Calculated properties

orthorhombic Ag11CuSn4 (Pmm2) (+2.4% equibiaxial strain in (001)) was studied in GGA-PBE, where its volume per atom equals 19.4 Å³/atom.
In the lab, F6IrRb2 (P-3m1) shows a volume of 16.45 Å³/atom (296 K, diffraction). trigonal F6IrRb2 (P-3m1) was studied in GGA-PBE, where its volume per atom equals 17.7 Å³/atom.
Within PET-OMat-S+D3(BJ) (machine-learned potential), rhombohedral BiS2Sb3Te4 (R3m) (+1.2% equibiaxial strain in (001)) is found to have a volume per atom of 29.9 Å³/atom.
Within PBE+D3(BJ), hexagonal MoSe4Ta (P-6m2) (+1% equibiaxial strain in (0001)) is found to have a volume per atom of 20.6 Å³/atom.